1. TlCuF3 [P4/mmm]: HSE06 calculated least direct gap 1.48 eV
2. Na9W2N7 (sodium tungsten nitride) [R3]: HSE06 calculated least direct gap 1.94 eV
3. rock-salt silver monofluoride [Fm-3m]: HSE06 calculated least direct gap 3.05 eV; vs experiment: smallest direct gap 4.63 eV (single crystal, direct transition at zone centre)
4. silver orthosilicate (Ag4SiO4) [P42/n]: r2SCAN calculated least direct gap 1.47 eV
5. Li3AlP2 (lithium aluminum phosphide) [I-42d]: HSE06 calculated least direct gap 2.12 eV; vs experiment: Li3AlP2 (Cmce): band gap 2.45 eV (powder, UV-Vis reflectance)
6. Tl2SiSe3 [P-1]: HSEsol calculated least direct gap 2.17 eV, density 6.57 g/cm³, energy above competing phases -8 meV/atom; vs experiment: density 6.49 g/cm³ (triclinic, X-ray density)
7. ZnMn2F6 [C2/m]: PBE calculated least direct gap 1.53 eV
8. Cr3O8 (chromium oxide) [P-1]: HSE06 calculated least direct gap 2.31 eV, density 2.73 g/cm³
9. HfNaON [R-3m]: HSE06 calculated least direct gap 5.13 eV
10. IrVO4 [I41md]: HSE06 calculated least direct gap 0.91 eV
11. MnSiTeO6 [P-31c]: r2SCAN+U+rVV10 calculated least direct gap 2.74 eV
12. RbF3 [R-3m]: PBE0 calculated least direct gap 5.43 eV, density 2.38 g/cm³
13. TaLiSiO5 [C2/c]: HSE06 calculated least direct gap 5.45 eV
14. actinium oxybromide (AcOBr) [P4/nmm]: HSE06 calculated least direct gap 5.50 eV, density 7.63 g/cm³, energy above competing phases -165 meV/atom; vs experiment: density 7.89 g/cm³ (PbFCl type, X-ray density from lattice constants, X-ray diffraction)
15. PrHCl2 [P63/mmc]: HSE06 (remark: 4f levels left out) calculated least direct gap 5.35 eV
16. NaFeSe2O8 [C2/m]: r2SCAN+U calculated least direct gap 2.52 eV
17. lead(II) tungstate (PbWO4) [Cmc21]: r2SCANh calculated least direct gap 2.79 eV, density 9.12 g/cm³, energy above competing phases 67 meV/atom; vs experiment: PbWO4 (scheelite, I41/a): band gap 3.9 eV, density 8.3 g/cm³ (single crystal)
18. Tl2WCl6 [I4/mmm]: r2SCAN+rVV10 calculated least direct gap 0.31 eV
19. PaOF2 [P63/mmc]: r2SCAN calculated least direct gap 0.53 eV
20. LuTaO4 [P21]: HSE06 calculated least direct gap 5.02 eV, density 10.02 g/cm³, energy above competing phases 64 meV/atom; vs experiment: LuTaO4 (phase not stated): density 9.75 g/cm³
21. boric oxide (B2O3) [P1]: r2SCAN calculated least direct gap 9.29 eV
22. β-LiAsSe2: HSE06 calculated least direct gap 1.01 eV; vs experiment: band gap 1.11 eV (powder)
23. C2NS5Cl [P1]: HSE06 calculated least direct gap 1.78 eV
24. Na3Cr4O8 (sodium chromium oxide) [R-3m]: PBE calculated least direct gap 0.10 eV
25. caesium hexafluorosilicate (Cs2SiF6) [Fm-3m]: HSE06 calculated least direct gap 9.07 eV, density 3.69 g/cm³, energy above competing phases -90 meV/atom
26. PbPdF6 (lead palladium fluoride) [R-3]: HSE06 calculated least direct gap 3.63 eV
27. RbCdP (rubidium cadmium phosphide) [P63/mmc]: HSEsol calculated least direct gap 0.93 eV, density 4.34 g/cm³, energy above competing phases 16 meV/atom
28. KCuFe2O4 [P21]: r2SCAN calculated least direct gap 1.83 eV
29. Tl3BS3 [C2/c]: HSE06 calculated least direct gap 2.30 eV
30. BaAlH5 [Pna21]: HSE06 calculated least direct gap 3.80 eV
31. K2AgAuF8 [Fmmm]: HSE06 calculated least direct gap 3.37 eV
32. Ag2CoCrO4 [P-3m1]: r2SCAN+U calculated least direct gap 1.80 eV